tetragonal Co3Pt5 (space group No. 123), (110) surface, 5.7 Å film
functional: HSEsol
computed bandgap: 0.00 eV

tetragonal BaZrN2 (space group No. 129), (100) surface, 8.3 Å film
functional: HLE17
computed bandgap: 2.05 eV
observed: bulk BaZrN2 (P4/nmm): band gap = 1.97 eV (polycrystal, optical absorption edge)

monoclinic ordered Al0.625Ga0.375P0.5As0.5 (space group No. 8)
functional: r2SCAN+D4
computed bandgap: 0.70 eV

Sr2BiI, film with its surfaces parallel to the (11-20) planes, about 10 Å thick (on the ordered crystal's own axes), with P for the outermost Bi
functional: HSE06
computed bandgap: 1.62 eV

rhombohedral RbInS2 (space group No. 166)
functional: MN15
computed bandgap: 3.97 eV

tetragonal LaCoGeN (space group No. 129)
functional: PBEsol+DMFT
computed bandgap: 0.00 eV

monoclinic InBiS (space group No. 12), two-dimensional structure, 1 layer
functional: HSE06+D3
computed bandgap: 1.95 eV

trigonal ordered AlP0.5As0.25Sb0.25 (space group No. 156), (11-20) surface, 10.0 Å film
functional: r2SCAN+rVV10
computed bandgap: 1.36 eV